According to DFT-r2SCAN, TaVSi2 (space group R-3m) has a density of states at the Fermi level of 0.709 states/eV per atom and a mean Fermi velocity of 4.688 10⁵ m/s.
According to DFT-PBE, HfMoP2 (space group Imm2) (-2.4% [100] uniaxial strain) has a density of states at the Fermi level of 0.170 states/eV per atom, a mean Fermi velocity of 3.231 10⁵ m/s, an energy relative to the unstrained cell of 6.591 meV/atom and a uniaxial stress, positive in tension of -5.315 GPa.
At the GFN1-xTB (tight binding) level, Si2CGe (space group R3m) (-1.5% uniaxial strain along [0001]) shows a density of states at the Fermi level of 0.104 states/eV per atom, an energy relative to the unstrained cell of 2.567 meV/atom and a uniaxial stress, positive in tension of -3.385 GPa.
According to DFT-PBE, CrB-type nickel monoboride has a density of states at the Fermi level of 0.279 states/eV per atom and a mean Fermi velocity of 4.688 10⁵ m/s.
At the vdW-DF-cx level, Mn4AsP3 (space group P-6m2) shows a density of states at the Fermi level of 0.709 states/eV per atom, a spin polarisation near the Fermi level of -26.90 % and a largest spin moment on one atom of 2.281 μB.
At the DFT-r2SCAN level, hexagonal magnesium diboride shows a density of states at the Fermi level of 0.221 states/eV per atom and a mean Fermi velocity of 8.737 10⁵ m/s.
According to PBE+D3(BJ), platinum ditelluride (space group P-3m1) has a density of states at the Fermi level of 0.453 states/eV per atom and a mean Fermi velocity of 5.591 10⁵ m/s.
According to DFT-r2SCAN, HgPb2Sn (space group Cm) (external pressure of 4.5 GPa) has a density of states at the Fermi level of 0.457 states/eV per atom and a mean Fermi velocity of 11.07 10⁵ m/s.
According to SCAN, vanadium(III) nitride (space group P6_3mc) (ε_biax = +0.5% in the (0001) plane) has a density of states at the Fermi level of 0.457 states/eV per atom and a mean Fermi velocity of 2.405 10⁵ m/s.
At the DFT-PBE level, T′-neodymium copper oxide shows a density of states at the Fermi level of 1.624 states/eV per atom, a spin polarisation near the Fermi level of 94.98 % and a largest spin moment on one atom of 2.783 μB. Experimentally, it has an ordered moment of 1.3 μB (for Nd, 0.4 K, neutron diffraction).
According to DFT-PBEsol, PdNi3Ge4 (space group Pm) (at 10 GPa) has a density of states at the Fermi level of 0.248 states/eV per atom.
At the DFT (LDA) level, LaYPt4Pb4 (space group P4mm) (remark: doubtful) shows a density of states at the Fermi level of 0.567 states/eV per atom.
At the PW91 level, LaAgO2 (space group P-6m2) shows a density of states at the Fermi level of 0.049 states/eV per atom.
According to DFT (LDA), Pd5PtSn2 (space group Pmm2) (external pressure of 2.5 GPa) has a density of states at the Fermi level of 0.405 states/eV per atom.
At the DFT-PBE level, Mo4HgPb (space group C2/m) shows a density of states at the Fermi level of 0.671 states/eV per atom.
According to DFT-PBE, Pb2Si3Ge5 (space group I-4m2) has a density of states at the Fermi level of 0.043 states/eV per atom.
According to DFT-PBE, ordered Si0.5Ge0.5 (space group Fm-3m) has a density of states at the Fermi level of 0.466 states/eV per atom and a mean Fermi velocity of 13.82 10⁵ m/s.
At the DFT (LDA) level, WVN2 (space group P3m1) shows a density of states at the Fermi level of 0.367 states/eV per atom.
At the DFT-PBE level, ordered Hf0.5Ti0.5N (space group Pmmn) shows a density of states at the Fermi level of 0.300 states/eV per atom.
According to rVV10, Mn2PBr (space group P3m1) (lattice fixed to that of Mn2PI) has a density of states at the Fermi level of 0.373 states/eV per atom, a mean Fermi velocity of 1.789 10⁵ m/s, a spin polarisation near the Fermi level of -15.23 % and a largest spin moment on one atom of 3.488 μB.
At the DFT-PBEsol level, Y2TiAlO6 (space group P4/mmm) shows a density of states at the Fermi level of 0.320 states/eV per atom.
According to DFT-PBEsol, gallium sesquiselenide (space group R-3c) (external pressure of 0.5 GPa) has a density of states at the Fermi level of 0.015 states/eV per atom.
At the DFT-PBE level, TaNbC (space group P3m1) (ε_biax = +3% in the (11-20) plane) shows a density of states at the Fermi level of 0.230 states/eV per atom, an energy relative to the unstrained cell of 36.34 meV/atom and a mean in-plane stress, positive in tension of 13.29 GPa.
At the DFT-PBE level, Co2Cu2InGa (space group P-6m2) shows a density of states at the Fermi level of 0.561 states/eV per atom, a spin polarisation near the Fermi level of -21.33 % and a largest spin moment on one atom of 1.105 μB.
According to DFT-r2SCAN, Mn6AuGaC2 (space group P4/mmm) has a density of states at the Fermi level of 0.432 states/eV per atom, a spin polarisation near the Fermi level of -22.60 % and a largest spin moment on one atom of 3.014 μB.
According to vdW-DF2, TiGe (space group P4/nmm) has a density of states at the Fermi level of 0.618 states/eV per atom and a mean Fermi velocity of 4.415 10⁵ m/s.
According to DFT-PBEsol, CaGa2 (space group P6/mmm) has a density of states at the Fermi level of 0.424 states/eV per atom and a mean Fermi velocity of 7.327 10⁵ m/s.
According to vdW-DF-cx, NaScBi2Sb2 (space group Amm2) (remark: doubtful) has a density of states at the Fermi level of 0.504 states/eV per atom.
At the DFT (LDA) level, Y6InC2Pb (space group P4/mmm) shows a density of states at the Fermi level of 0.328 states/eV per atom.
At the LAK level, rock-salt tantalum(IV) carbide (+1.5% [111] uniaxial strain) shows a density of states at the Fermi level of 0.298 states/eV per atom and a mean Fermi velocity of 10.36 10⁵ m/s.
At the DFT-PBE level, Cu3CoNi2P3 (space group Amm2) (ε_biax = -0.5% in the (010) plane) shows a density of states at the Fermi level of 0.524 states/eV per atom and an energy relative to the unstrained cell of 0.563 meV/atom.
According to DFT (LDA), Ge3C (space group R3m) (external pressure of 8 GPa) has a density of states at the Fermi level of 0.163 states/eV per atom and a mean Fermi velocity of 5.668 10⁵ m/s.